First-principles data

- TiSnSi₈C₁₀ in R3m, no. 160: PBE K0 193 GPa
- ordered GaSb₀.₂₅As₀.₇₅ in P4̄3m, no. 215: GFN1-xTB (tight binding) K0 57 GPa
- HfTiNi₂Sn₂ in Pmn2₁, no. 31: PBE K0 125 GPa
- zinc-blende InP in F-43m: PET-MAD-S 1.6 (machine-learned potential) K0 64 GPa [experiment: bulk modulus = 71 GPa (from measured elastic constants)]
- CuSn₄ in Ccce, no. 68: MACE-MPA-0 (machine-learned potential) K0 49 GPa
- SnPbSi3Ge5 in Cm: PET-OMAD-S (machine-learned potential) K0 60 GPa
- ScVGe₄ in F222, no. 22: MACE-MPA-0 (machine-learned potential) K0 119 GPa
- La₂AlGaO₆ in R3̄, no. 148: SevenNet-l3i5 (machine-learned potential) K0 174 GPa